DFT results

PtCuO₂ (space group I4̄m2) by r²SCAN+U => compression modulus 181 GPa
Ni₄Co₃LiSi₁₄ (space group R3) by r2SCAN meta-GGA => compression modulus 175 GPa
BiRbO₃ (space group Pm3̄m) by r2SCAN meta-GGA => compression modulus 102 GPa
Sr2Al2TiGeO6(BO3)2 (space group R-3) by r2SCAN meta-GGA => compression modulus 119 GPa
AuSr₂Si₃ (space group Fddd) by r2SCAN meta-GGA => compression modulus 70 GPa
AlLa₃Po₆ (space group Cmc2₁) by r2SCAN meta-GGA => compression modulus 34 GPa
SmN (space group P6₃mc) by r2SCAN meta-GGA => compression modulus 124 GPa
MgTa2O6 (space group P42/mnm) by r2SCAN meta-GGA => compression modulus 195 GPa [measured: bulk modulus 205.8 GPa (powder, high-pressure synchrotron X-ray diffraction)]
Pd2MoO4 (space group C2/c) by r2SCAN meta-GGA => compression modulus 104 GPa
InMnNaF₆ (space group P4₂nm) by r²SCAN+U => compression modulus 69 GPa
SnHfO₄ (space group P2/c) by r2SCAN meta-GGA => compression modulus 199 GPa
GaS (space group Pnnm) by r2SCAN meta-GGA => compression modulus 40 GPa [measured: GaS (P63/mmc): bulk modulus 37 GPa]
LuScO3 (space group R-3) by r2SCAN meta-GGA => compression modulus 176 GPa
GaGeTe₃ (space group R3m) by r²SCAN+D4 => compression modulus 28 GPa
Y2Re3Ru (space group P63/mmc) by r2SCAN meta-GGA => compression modulus 202 GPa
NiRe₃ (space group Pm3̄m) by DFT (PBEsol) => compression modulus 360 GPa
Zr3Si2 (space group P4/mbm) by DFT (PBEsol) => compression modulus 142 GPa
Si₃As₄ (space group C2/m) by r2SCAN meta-GGA => compression modulus 17 GPa
layered RhLiO₂ (space group R3̄m) by r2SCAN meta-GGA => compression modulus 135 GPa
GaGeSe (space group P-3m1) by r²SCAN+D4 => compression modulus 36 GPa
V₂GaO₄ (space group I4₁/amd) by r2SCAN meta-GGA => compression modulus 209 GPa
Bi₆PbS₄ (space group R3̄m) by r2SCAN meta-GGA => compression modulus 30 GPa
Co₉Fe (space group P4/m) by r2SCAN meta-GGA => compression modulus 210 GPa
SnGeAs₂ (space group R3m) by r²SCAN+rVV10 => compression modulus 35 GPa